Cu3NbS4 (P-43m): theory against experiment

### Lattice thermal conductivity at 300 K
| source | value | notes |
|---|---|---|
| Boltzmann equation in PET-MAD, on a structure that the potential relaxed and DFT didn't, by the Boltzmann equation in a learned potential | 3.67 W/(m K) | calculated |
| expt. | 2.71 W/(m K) | thermal conductivity, polycrystal, 323 K, laser flash |